DFT results

Within r²SCAN, silicon substituting for antimony in PdNiSb [F-43m] (1 in every 8 substituted) is found to have an average DOS within approximately ±0.4 eV of the Fermi level of 0.635 states/eV per atom.
LiLa<sub>2</sub>FeO<sub>6</sub> [R-3] was studied in r2SCAN+rVV10 (remark: not the ground state), where its maximum atom-resolved spin moment equals 2.449 μB.
The (110) facet of IrRh<sub>2</sub>Al<sub>3</sub> [P4/mmm] (film thickness 8.4 Å) was studied in OFR2, where its average DOS within approximately ±0.2 eV of the Fermi level equals 0.427 states/eV per atom.
Ba<sub>4</sub>Ag<sub>4</sub>ZnCoO<sub>4</sub>Se<sub>4</sub> [Cmmm] was studied in HSE06, where its computed band gap E<sub>g</sub> equals 1.6 eV.
A neutral chromium vacancy defect (8-fold site) in Mo<sub>4</sub>Cr<sub>5</sub> [I4/mmm] (27-atom simulation cell) was studied in r²SCAN, where its average DOS within approximately ±0.4 eV of the Fermi level equals 0.714 states/eV per atom.
A neutral magnesium vacancy defect in Ba<sub>2</sub>Mg<sub>3</sub>Ag [R-3m] (24-atom simulation cell) was studied in LDA, where its average DOS within approximately ±0.4 eV of the Fermi level equals 0.854 states/eV per atom.
Experimentally, undoped Si (4-layer polytype, P63/mmc) has a band gap of 1.2 eV (optical transmission). A substitutional cadmium atom in lonsdaleite Si (1 in every 48 substituted) was studied in r2SCANh (remark: doubtful), where its computed width of the largest electronic gap close to E<sub>F</sub> equals 0.338 eV and its total magnetic moment per cell equals 2 μB.
Within r2SCAN+D3(BJ), Hf<sub>3</sub>VS<sub>8</sub> [P2/m] is found to have an average DOS within approximately ±0.4 eV of the Fermi level of 0.239 states/eV per atom, a spin polarisation of the electronic states near the Fermi level of 73.71 % and a maximum atom-resolved spin moment of 1.228 μB.
The (100) facet of Hg<sub>3</sub>ZnSe<sub>4</sub> [I-42m] (film thickness 15.0 Å) was studied in r²SCAN, where its ⟨d<sub>NN</sub>⟩ equals 2.495 Å, its slab thickness between the outermost nuclei equals 15.48 Å and its separation of the closest pair of atoms equals 2.370 Å.
A neutral phosphorus vacancy defect (4-fold site) in SrP<sub>4</sub> [P2<sub>1</sub>/c] (P-rich environment, 30 atoms per supercell) was studied in r²SCAN, where its energy of formation equals 1.4 eV.
Within GGA-PBEsol, LaRu [P63/mmc] (remark: without LO-TO splitting) is found to have a highest-frequency Γ mode without LO–TO splitting of 292 cm⁻¹.
Within GGA-PBEsol, the (010) facet of In<sub>5</sub>Cl<sub>3</sub>I<sub>2</sub> [C2/m] (film thickness 4.8 Å) is found to have a computed E<sub>g</sub> (direct) of 2.468 eV.
Within GGA-PBEsol, the (10-10) surface of ScNb2B6 [P6/mmm] (9.3 Å film) is found to have an electron work function of 4.9 eV.
TiMoSiGe [Pmm2] was studied in LDA, where its average DOS within approximately ±0.4 eV of the Fermi level equals 0.658 states/eV per atom.
A neutral Pt vacancy (site 1 of 3) in PdPt3Ge2 [Pmc21] (24-atom cell, from the pure elements) was studied in GGA-PBEsol, where its energy of formation equals 0.8 eV.
In the lab, Mg0.5Zn0.5O (alloy) shows a band gap of 4.5 eV (film, metastable solid solution). MgZnO<sub>2</sub> [P3m1] was studied in HSE06, where its computed width of the largest electronic gap close to E<sub>F</sub> equals 3.313 eV and its computed HOMO-LUMO energy gap ΔE<sub>HL</sub> equals 3.313 eV.